NiCuSi (space group P63/mmc)
functional: r²SCAN
computed band gap E$_g$: 0.0 eV

rhombohedral Co$_{16}$Si$_{15}$As (space group R3, #146)
functional: r²SCAN
magnetic moment: 0.1 μB per atom

monoclinic La$_3$Pd$_4$Zn$_7$(20-1) surface (space group C2/m, #12)
functional: r²SCAN
E$_{vac}$ − E$_F$: 3.6 eV

Tl2Zn3S4 (space group C222)
functional: r²SCAN
formation energy: -0.7 eV per atom

Li2CuI3 (space group Cmc21), (310) surface
functional: r2SCAN+rVV10
E$_{vac}$ − E$_{VBM}$: 5.3 eV

orthorhombic Rb$_4$Tl$_2$PbHg$_8$CdS$_{16}$ (space group F222, #22)
functional: HSE
computed band gap E$_g$: 1.7 eV

hexagonal Rb$_3$Al$_2$H$_3$F$_6$ (space group P6$_3$/m, #176)
functional: HSE
computed band gap E$_g$: 5.1 eV

MnGaAl3 (space group Imma)
functional: r²SCAN
D$_{calc}$: 4.33 g/cm³
E$_{hull}$ (compound itself excluded from the hull): 99 meV atom⁻¹
crystal binding energy relative to isolated atoms: 3.45 eV per atom
DOS at E$_F$: 0.30 per eV per atom

monoclinic SbTe (space group Pm, #6)
functional: r2SCAN+rVV10
E$_{exf}$: 25.4 meV/Å^2
exfoliation energy without dispersion correction: 9.3 meV/Å^2

monoclinic LiBaSrMg$_2$AlN$_4$(100) surface (space group P2$_1$/m, #11)
functional: r²SCAN
specific surface energy: 0.9 J m⁻²

monoclinic Na$_2$W$_2$O$_7$ (space group P2$_1$/c, #14)
functional: r²SCAN
V/N: 14 Å3/atom
measured: Na2W2O7 (Cmce): volume 14.36 Å³/atom (diffraction)

tetragonal CoIr$_4$ (space group I4/m, #87)
functional: r²SCAN
bulk elastic modulus: 332 GPa

In3Se3S (space group P-3m1), (0001) surface
functional: r2SCAN+rVV10
specific surface energy: 0.1 J m⁻²

orthorhombic Mn$_2$Cu$_2$Sn$_3$(100) surface (space group Pnma, #62)
functional: r²SCAN
E$_{vac}$ − E$_F$: 4.5 eV

trigonal Ta$_2$CSeS (space group P321, #150)
functional: r2SCAN+rVV10
formation energy: -1.0 eV per atom

orthorhombic MgRh$_2$IrSnGe(001) surface (space group Pnma, #62)
functional: r²SCAN
specific surface energy: 1.3 J m⁻²

orthorhombic Ga$_2$S$_3$(100) surface (space group Cmc2$_1$, #36)
functional: r²SCAN
specific surface energy: 0.4 J m⁻²

trigonal Hf$_4$Cd$_4$InB$_6$ (space group P3m1, #156)
functional: r²SCAN
D$_{calc}$: 10.21 g/cm³
crystal binding energy relative to isolated atoms: 5.27 eV per atom
DOS at E$_F$: 0.203 per eV per atom

cubic Ta$_6$Co$_8$Be$_{15}$(331) surface (space group Fm-3m, #225), spin polarisation off
functional: r²SCAN
specific surface energy: 3.0 J m⁻²

rhombohedral CsGaSe$_3$ (space group R-3, #148)
functional: r2SCAN+rVV10
magnetic moment: 0.0 μB per atom

tetragonal LaHf$_2$Os$_2$ (space group I4/mmm, #139)
functional: r²SCAN
magnetic moment: 0.0 μB per atom

tetragonal Zr$_4$Se$_5$ (space group I4/m, #87)
functional: r²SCAN
computed band gap E$_g$: 0.0 eV

rhombohedral K$_6$YZr$_4$Se$_{10}$ (space group R3m, #160)
functional: r2SCAN+rVV10
D$_{calc}$: 4.28 g/cm³
E$_{hull}$ (compound itself excluded from the hull): 70 meV atom⁻¹
crystal binding energy relative to isolated atoms: 4.47 eV per atom
DOS at E$_F$: 0.48 per eV per atom

rhombohedral CuZnRhO$_3$(10-11) surface (space group R3m, #160)
functional: r²SCAN
remark: may be polar
specific surface energy: 1.4 J m⁻²

monoclinic RbAgZrTeS$_2$(21-1) surface (space group P2$_1$/m, #11)
functional: r²SCAN
specific surface energy: 0.2 J m⁻²

hexagonal Ba$_2$NiIrO$_6$ (space group P-6m2, #187)
functional: r2SCAN+U
V/N: 14 Å3/atom

orthorhombic CaBiZnVO$_6$(100) surface (space group Pnma, #62)
functional: r²SCAN
E$_{vac}$ − E$_{VBM}$: 7.4 eV

tetragonal Sr$_5$Ge$_3$ (space group I4/mcm, #140)
functional: r²SCAN
computed band gap E$_g$: 0.0 eV

monoclinic Lu$_5$Bi$_3$S$_{12}$(20-1) surface (space group Pm, #6)
functional: r2SCAN+rVV10
electron affinity (semilocal DFT): 3.72 eV
semilocal ionization energy: 5.92 eV

hexagonal ScV$_7$O$_{19}$ (space group P6$_3$mc, #186)
functional: r²SCAN
magnetic moment: 0.0 μB per atom

NaTa11B4Bi2 (space group Pmmm)
functional: r²SCAN
formation energy: -0.4 eV per atom

tetragonal Ti$_5$CoSb$_2$(310) surface (space group I4/mcm, #140)
functional: r²SCAN
specific surface energy: 1.4 J m⁻²